First-principles data

Calculations on LaYCl6 in P-6 with GGA-PBE (remark: doubtful) yield an electron effective mass m* of 2.78 m0. With r²SCAN, we obtain for Ca2N (11-20) in R-3m (9.0-Å-thick slab) a WF of 2.27 eV. Measurements on Ca2N (R-3m) find a work function of 3.5 eV (photoemission). Calculations on InAl2N3 in P3m1 with r²SCAN yield a calculated widest DOS gap near the Fermi level EF of 0.944 eV and a calculated energy gap between occupied and unoccupied states of 0.944 eV. Calculations on neutral V(Te) (site 3 of 4) in WMoTe4 in P-3m1 (36-site supercell, all Δμ = 0 relative to the elemental phases) with DFT-LDA (remark: doubtful: it includes the strain energy of another functional's geometry) yield a defect formation energy of 3.27 eV.